Simulation summary

Calculations on trigonal ScGe2SbS5 (P3m1, No. 156) with HSEsol yield a calculated Eg of 1.05 eV.

Calculations on trigonal MgZnO2 (P3m1, No. 156) (P3m1 site ordering, fraction of unlike pairs = 50%) with HSE06 hybrid DFT yield a calculated Eg of 3.61 eV. Measurements on Mg0.5Zn0.5O (alloy) find a band gap of 4.5 eV (film, metastable solid solution).

With r2SCAN meta-GGA, we obtain for orthorhombic ZrNbTi2O8 (C222, No. 21) (+2.4% (010) biaxial strain) a calculated Eg of 0.00 eV.

With rSCAN, we obtain for trigonal GeSi2 (P-3m1, No. 164) a calculated Eg of 0.75 eV.

With DFT (PBEsol), we obtain for PbCd2SeTe2 (Imm2) a calculated Eg of 0.92 eV.

With HSE06 hybrid DFT, we obtain for HfZr3O8 (Immm) a calculated Eg of 5.22 eV.

With DFT (PBEsol), we obtain for trigonal Mo2S2SeTe (P3m1, No. 156) (+1% [0001] uniaxial strain) a calculated Eg of 0.37 eV.

With DFT (PBE), we obtain for NaCl-type rubidium iodide a calculated Eg of 3.77 eV. In experiments on RbI (Fm-3m), the band gap is 6.1 eV (rocksalt).

Calculations on orthorhombic Pd3Nb2Se8 (Pbam, No. 55) with r2SCANh yield a calculated Eg of 1.15 eV.

With HSE06 hybrid DFT, we obtain for tetragonal Ba3HfTi2O9 (P4/mmm, No. 123) a calculated Eg of 3.13 eV.

Calculations on quartz (silica) (P3_221, No. 154) with PBE0@PBE yield a calculated Eg of 8.29 eV. Measurements on it find a band gap of 9.0 eV (quartz, approximate).

Calculations on tetragonal Mn6SiSnC2 (P4/mmm, No. 123) with r2SCAN meta-GGA yield a calculated Eg of 0.00 eV.

Calculations on monoclinic Mo3WO8 (P2/m, No. 10) (with the lattice vectors of Nb3WO8) with DFT (PBE) yield a calculated Eg of 0.00 eV.

Calculations on AlBNAs (R3m) with DFT (PBEsol) yield a calculated Eg of 0.15 eV.

With HSE06 hybrid DFT, we obtain for rhombohedral BaFe2HfO6 (R3, No. 146) a calculated Eg of 3.38 eV.

With GW (G0W0 from PBEsol), we obtain for orthorhombic Cu2WS2Se2 (Fmm2, No. 42) (P = 2 GPa) a calculated Eg of 1.44 eV.

Calculations on rhombohedral NaBiSe2 (R-3m, No. 166) (with the lattice vectors of AgBiSe2) with HSE06@PBE yield a calculated Eg of 1.53 eV.

Calculations on WMoN2 (P-3m1) (+0.5% biaxial strain in the (0001) plane) with DFT-LDA yield a calculated Eg of 0.00 eV.

Calculations on β-Si3N4 (P63/m) (at 4 GPa) with GFN1-xTB (tight binding) yield a calculated Eg of 4.98 eV. In experiments on Si3N4 (amorphous) at ambient pressure, the band gap is 5.0 eV (approximate value).

Calculations on zinc-blende tin carbide (uniaxial ε_[110] = +1.6%, ε⊥ = 0) with HSE06@PBE yield a calculated Eg of 1.40 eV.

Calculations on monoclinic GeSi3O8 (C2, No. 5) (+0.8% (001) biaxial strain) with r2SCAN meta-GGA yield a calculated Eg of 5.51 eV.

With DFT (PBE), we obtain for tetragonal Fe3Co2Pd (P4/mmm, No. 123) (with the lattice vectors of Fe3Co2Ni) a calculated Eg of 0.00 eV.

Calculations on monoclinic HZO (Pc, No. 7) ((100) biaxial strain, ε∥ = +2%, ε⊥ = 0) with HSE06@PBE yield a calculated Eg of 5.72 eV.

With RPBE, we obtain for trigonal CdZn3S4 (P3m1, No. 156) (+0.8% [0001] uniaxial strain) a calculated Eg of 1.63 eV. Measurements on Cd0.25Zn0.75S (alloy, P63mc) find a band gap of 3.2 eV (film, optical absorption).

Calculations on Mg3N2O8 (P21/c) (-2% uniaxial strain along [001]) with PBE0@PBE yield a calculated Eg of 7.98 eV.

Calculations on ferroelectric LiTaO3 (R3c) (-4.5% biaxial strain in the (0001) plane, other dimensions held) with HSE06@PBE yield a calculated Eg of 5.91 eV. Experiment gives unstrained LiTaO3 (R3c) a band gap of 4.64 eV (optical absorption edge).

Calculations on tetragonal cadmium gallium telluride (I-4, No. 82) (with the lattice vectors of CdIn2Te4) with DFT-LDA yield a calculated Eg of 0.92 eV.

Calculations on tetragonal spinel lithium zinc niobate (+1% (100) biaxial strain) with PBE0@PBE yield a calculated Eg of 5.65 eV.

With PBE0, we obtain for orthorhombic titanium orthosilicate (Cmmm, No. 65) ((010) biaxial strain, ε∥ = +1.5%, ε⊥ = 0) a calculated Eg of 3.42 eV.

With rSCAN, we obtain for trigonal Ga4TeSeS2 (P3m1, No. 156) a calculated Eg of 0.41 eV.

Calculations on hexagonal InGaSe2 (P6_3mc, No. 186) with GW (G0W0 from PBE) yield a calculated Eg of 1.12 eV.

Calculations on orthorhombic Hf2TiNbN4 (Cmmm, No. 65) ((001) biaxial strain, ε∥ = +1%, ε⊥ = 0) with DFT-LDA yield a calculated Eg of 0.00 eV.